Computed values

| crystal | space group | system | theory | remark | atomic volume [A^3/atom] | observed |
|---|---|---|---|---|---|---|
| CaLa2FeO6 | R-3 | +0.5% uniaxial strain along [0001] | PET-OMat-S (machine-learned potential) | - | 13 | - |
| manganese cobalt antimonide (MnCoSb4) | No. 10 | uniaxial strain ∥ [100]: +2% | MACE-MPA-0 (machine-learned potential) | - | 21 | - |
| germanium dioxide | No. 155 | - | MACE-MPA-0 (machine-learned potential) | - | 20 | GeO2 (P42/mnm): volume = 9.20 Å³/atom (diffraction) |
| TcN | Pm-3m | at 1.5 GPa | GGA-PBEsol | - | 11 | - |
| strontium tantalum niobium carbide (SrTaNb2C6) | No. 8 | -2.4% isotropic strain within the (010) plane | GGA-PBE | - | 12 | - |
| indium gallium telluride (InGaTe2) | No. 23 | - | LDA | - | 27 | - |
| zinc indium scandium oxide (Zn4InScO7) | No. 194 | +1% isotropic strain within the (0001) plane | r²SCAN | - | 13 | - |
| lithium silver bromide (Li4AgBr5) | No. 139 | 1 GPa | GGA-PBE | - | 21 | - |
| intermetallic CoNi | No. 194 | - | EAM (force field) | - | 11 | - |
| silver copper sulfide (AgCuS2) | No. 14 | +0.75% isotropic strain within the (001) plane | PET-OMat-S (machine-learned potential) | doubtful: it relaxed to a cell whose proportions differ from the given one's by over 8% | 19 | - |
| ε-indium monoselenide | - | - | PBEsol+D3(BJ) | - | 28 | - |
| SrSnTe3 | P63/mmc | - | GGA-PBEsol | - | 33 | - |
| CdNaAgSnSe4 | C2 | at 2 GPa | GGA-PBE | - | 26 | - |
| SnSb2Te4 | No. 119 | - | GGA-PBEsol | - | 32 | SnSb2Te4 (R-3m): volume = 31.94 Å³/atom (diffraction) |
| zirconium nickel germanide (ZrNiGe2) | No. 31 | +1% isotropic strain within the (001) plane | PET-OMAD-S (machine-learned potential) | - | 16 | - |
| tantalum niobium tungsten selenide (TaNbW2Se8) | No. 25 | - | rev-vdW-DF2 | - | 21 | - |